HSE06 run on Ta₂ZnAl [No. 38], +3% equibiaxial strain in (001) finished: density of states within about 0.2 eV of the Fermi level = 0.336 states/eV per atom, mean Fermi velocity = 4.844 10⁵ m/s, energy relative to the unstrained cell = 29.95 meV/atom, mean in-plane stress, positive in tension = 9.502 GPa
MACE-MPA-0 (machine-learned potential) run on YPt2Au3 [Imm2] finished: volume = 18.9 Å³ per atom
N12 run on ZrPtNi₄ [No. 216] finished: bulk modulus = 211 GPa
AM05 run on RhGaS [No. 31], [010] axis strained uniaxially by -2% finished: volume = 15.8 Å³ per atom
r2SCAN run on YAgSSe [Cmm2] finished: volume = 23.2 Å³ per atom
HSE06 run on Sn4C5 [I4/m] finished: volume = 14.3 Å³ per atom
r2SCAN+D3(BJ) run on Ga₄TeS₃H₄ [No. 1] finished: density = 3.471 g/cm³, mean distance to the nearest neighbour = 1.831 Å, lattice constant a = 3.714 Å, lattice constant b = 6.384 Å, lattice constant c = 10.76 Å, mean distance from S to its 3 nearest neighbours = 2.354 Å
rVV10 run on Mn2AsPSe8 [P-1] finished: calculated band gap = 0.00 eV
HSE06 run on Al2WO6 [P-31m] finished: energy of formation = -2.63 eV per atom
HSE06 run on BiMoN₃ [No. 63], -1% equibiaxial strain in (001) finished: calculated band gap = 0.99 eV
evGW@r2SCAN run on MgZn3Se4 [Pm] finished: calculated band gap = 3.32 eV
r2SCAN run on NaH [R3m] finished: static permittivity = 9.1
CHGNet 0.3.0 (machine-learned potential) run on antiperovskite Ca₃SnO [No. 221], +0.75% equibiaxial strain in (111) finished: volume = 23.1 Å³ per atom [experimental value: unstrained Ca3SnO (Pm-3m): volume 22.59 Å³/atom (diffraction)]
HSE06 run on ordered In₀.₂₅Ga₀.₂₅Al₀.₅Sb₀.₅As₀.₅ [No. 8], [010] axis strained uniaxially by +3.6% finished: lowest optical phonon at the zone centre (negative if imaginary) = 46.40 cm⁻¹
SevenNet-l3i5 (machine-learned potential) run on PdZnSb2 [P-3m1] finished: energy of formation = -0.27 eV per atom
HSE06 run on In3GaNP2As [Pm] finished: density of states within about 0.4 eV of the Fermi level = 0.023 states/eV per atom, energy of mixing from In4NP2As and Ga4NP2As in the Pmm2 structure = 0.782 meV/atom
r2SCAN run on Cr₆O [No. 162] finished: lattice constant a = 4.544 Å, lattice constant c = 4.203 Å, density = 7.245 g/cm³, mean distance to the nearest neighbour = 1.929 Å
PBEsol run on TiTaCo₂Si₂ [No. 38], -3.6% equibiaxial strain in (010) finished: density of states within about 0.2 eV of the Fermi level = 0.841 states/eV per atom, energy relative to the unstrained cell = 10.63 meV/atom, mean in-plane stress, positive in tension = -2.317 GPa
PBEsol run on Al₃PBi₂ [No. 156], cell parameters taken from Al₃PSb₂ finished: density of states within about 0.2 eV of the Fermi level = 0.061 states/eV per atom
HSE06 run on In₂TlAl₂Sb₅ [No. 44], under an applied pressure of 1.5 GPa finished: calculated smallest direct gap = 0.671 eV
r2SCANh run on MgCdS2 [R3m] finished: calculated band gap = 3.02 eV
SevenNet-l3i5+D3(BJ) (machine-learned potential) run on BiSbOS₂ [No. 129], ε_biax = +3% in the (001) plane, all other strains zero finished: energy relative to the unstrained cell = 23.30 meV/atom, mean in-plane stress, positive in tension = 5.691 GPa
HSE06 run on La₃TaO₇ [No. 20] finished: calculated smallest direct gap = 5.439 eV [experimental value: La3TaO7 (orthorhombic weberite, Cmcm): band gap 4.6 eV]
r2SCAN+D3(BJ) run on BaCaBiSbO₆ [No. 146] (remark: without LO-TO splitting) finished: top optical phonon = 680 cm⁻¹